Task: estimate the HSE06 result for PbSn4Te5 in I4/mmm.
Answer: theoretical largest gap near E_F 0.337 eV and theoretical E_LUMO − E_HOMO 0.337 eV

Q: What does r2SCAN give for the (010) surface of Sc3In2N5 in Immm (4.5 Å film)?
A: The ionisation energy is 4.03 eV.

Task: estimate the PBE result for a thin film exposing the (110) face of ordered Zn0.5Cd0.5O (about 9 Å thick ({100} on the underlying cubic axes), with Mn for the outermost Cd).
Answer: magnetic moment per atom 0.61 μ_B/atom

Q: What does PBE give for W substituting for Nb (WNb) (4-fold site) in Nb8N5 in Cmmm (1 in 16)?
A: The density of electronic states g(E) within roughly 0.4 eV on either side of the Fermi level is 0.539 states/eV per atom.

Task: estimate the PBEsol result for neutral H in an interstitial position (H_{i}) in chalcopyrite GaCuSe2 (32-atom cell).
Answer: theoretical E_LUMO − E_HOMO 0.000 eV

Task: estimate the optB88-vdW result for a (11-20) film of WC (about 9 Å thick).
Answer: workfunction 4.90 eV

Q: What does PBE give for a neutral O vacancy defect (VO) (next to 3 In and 1 Zn) in ordered Cd0.5Zn0.5In2O4 in F-43m (28-atom cell, from the pure elements)?
A: The E_f is 3.64 eV.

Task: estimate the r2SCAN+D3(BJ) result for Br substituting for Cl (BrCl) in fluorite-type SrCl2 (1 in 16).
Answer: theoretical largest gap near E_F 5.809 eV and theoretical E_LUMO − E_HOMO 5.809 eV
As measured, undoped SrCl2 (Fm-3m) has a band gap of 7.5 eV (Cl K and L2).

Task: estimate the PBE result for a thin film exposing the (101) face of ZrO2 (about 15 Å thick, with S for the outermost O).
Answer: electron affinity (EA) 5.01 eV

Task: estimate the RPBE result for RuMn2Ge in Ama2 (remark: doubtful).
Answer: density of electronic states g(E) within roughly 0.2 eV on either side of the Fermi level 0.501 states/eV per atom, degree of spin polarisation around E_F 84.28 % and highest spin moment of any atom 2.922 μB

Q: What does PBE give for the (11-20) surface of SnHfGe2 in R3m (8.7 Å film) (remark: doubtful: the cells may differ in a second way, such as a distortion that only some of them made, so their differences needn't come from the stated change)?
A: The density of electronic states g(E) within roughly 0.2 eV on either side of the Fermi level is 0.589 states/eV per atom.

Task: estimate the PET-OMat-S (machine-learned potential) result for PtSn2S3Se3 in Cm (remark: doubtful: it includes the strain energy of another functional's geometry).
Answer: ΔH_f -0.35 eV/atom

Q: What does r2SCAN give for PtAgNaH4 in I-4m2?
A: The cell volume per atom is 11.6 Å³ per atom.

Q: What does LAK give for Zr2TiNb3 in P-6m2 (remark: doubtful: it includes the strain energy of another functional's geometry)?
A: The alloy formation enthalpy from the P-6m2 parent compounds ZrTi2 and ZrNb2 is 19.77 meV atom⁻¹.

Task: estimate the PBEsol result for the L10 FePt(110) surface (5.7 Å film).
Answer: average nearest-neighbor distance ⟨d_NN⟩ 2.634 Å, separation of the film's two opposite outermost atomic planes 3.755 Å and shortest nearest-neighbor distance 2.621 Å

Task: estimate the r2SCAN+rVV10 result for the RuC2(100) surface in Pmmn (6.4 Å film) (remark: doubtful: it includes the strain energy of another functional's geometry).
Answer: surface energy γ 3.45 J/m2